First-principles data

Crystal  Symmetry  System  Functional  Remark  Result  expt.
MnIr2Al3  P4/mmm, #123  -  optB86b-vdW  -  D(E) averaged from about 0.2 eV below to about 0.2 eV above E_F 0.463 states/eV per atom; spin polarisation near the Fermi level -73.44 %; highest spin moment of any atom 1.569 μ_B  -
Cu2InAlSe4  Aem2  -  HSE  doubtful: it includes the strain energy of another functional's geometry  E − E(I-42m ordering) 36.98 meV per atom  -
BaMgAg2As2O8  P-3, #147  -  GGA-PBEsol  -  theoretical smallest direct gap 2.047 eV  -
PtRh3Al  Imm2, #44  -  SevenNet-l3i5 (machine-learned potential)  doubtful: it relaxed to a cell whose proportions differ from the given one's by over 8%  lowest ω_opt(Γ) (< 0 if imaginary) 72.38 1/cm  -
C6H2B2Cl2Se4  P-1, #2  -  r2SCAN+D3(BJ)-ATM  -  volume per atom 19.4 Å³ per atom  -
KTlO  C2/m, #12  -2.4% uniaxial strain along [010]  GW (G0W0@HSE06)  -  theoretical bandgap 2.40 eV  -
NbC  P-6m2, #187  -  GGA-PBEsol  -  volume per atom 11.3 Å³ per atom  NbC (Fm-3m): volume = 11.16 Å³/atom (diffraction)
Li3NpO4  Fmmm, #69  -  r²SCAN  -  net magnetic moment μ 0.25 Bohr magnetons per atom  -